Computed values

PBE+rVV10L run on beta-GaSe in P63/mmc, sheet, 1 layer finished: ionization potential = 5.9 eV [measured: GaSe (P-6m2): ionisation energy 5.4 eV (ultraviolet photoemission in ultrahigh vacuum)]
DFT-LDA run on monoclinic PtS₄Sn in P2/m finished: hole mass (harmonic mean over directions) = 0.463 m_e
HSE06 hybrid DFT run on Bi2SSe2 in R-3m, sheet, 3 layers finished: computed band gap = 0.8 eV
DFT (PBEsol) run on AgFeAs in P4/nmm, (001) surface, 6.0 Å film (remark: doubtful) finished: surface energy = 0.9 J/m2
r2SCAN+rVV10 run on trigonal LiNiOS in P3m1 finished: formation energy = -1.0 eV/atom
DFT (PBEsol) run on orthorhombic AuTh in Cmcm, neutral Hᵢ defect, (001) biaxial strain ε = +1.5%, 24-atom cell, Au-rich limit finished: formation energy = -0.9 eV
PBE+D3(BJ) run on trigonal CdH₂O₂ in P-3m1, 2D slab, 2 ML finished: electron effective mass = 0.34 m_e
DFT (PBEsol) run on orthorhombic CuS in Cmcm, (001) surface, 21.9 Å film finished: work function = 3.2 eV
MACE-MPA-0 (machine-learned potential) run on monoclinic Al₂Se₃ in Cc finished: volume = 26 Å³/atom [measured: volume 24.63 Å³/atom (diffraction)]
r2SCAN meta-GGA run on hexagonal AlCWZr in P-6m2, neutral V_C defect, vs. pure elements, 32 atoms/cell (remark: doubtful: it includes the strain energy of another functional's geometry) finished: formation energy = 2.1 eV
DFT (PBEsol) run on CsRb, thin film exposing the (010) face, thickness t ≈ 13 Å (ordered-cell indices) finished: density of states within about 0.2 eV of the Fermi level = 1.055 states/eV per atom
DFT (PBE) run on orthorhombic GeSc₂Se₂Te₂ in Imm2, (100)-oriented surface, slab thickness = 8.4 Å finished: ionization potential = 4.6 eV
DFT (PBE) run on triclinic SSe₇Si₃Sn in P1 (remark: doubtful) finished: hole mass (harmonic mean over directions) = 1.273 m_e
DFT (PBEsol) run on orthorhombic GeO₈Si₃ in Cmmm, neutral V_Si defect (site 2 of 2), cell size N_atoms = 24 finished: mean outward shift of the defect site's first shell of neighbours = 0.100 Å, largest shift of a host atom = 0.120 Å
DFT (PBE) run on trigonal LuO₃Y in P-3m1, (11-20)-oriented surface, slab thickness = 3.6 Å finished: computed band gap = 2.7 eV
PET-OMAD-S (machine-learned potential) run on tetragonal As₂Pd₂Sr in I4/mmm, La_Sr defect, 1 out of 5 finished: substitution energy = -0.7 eV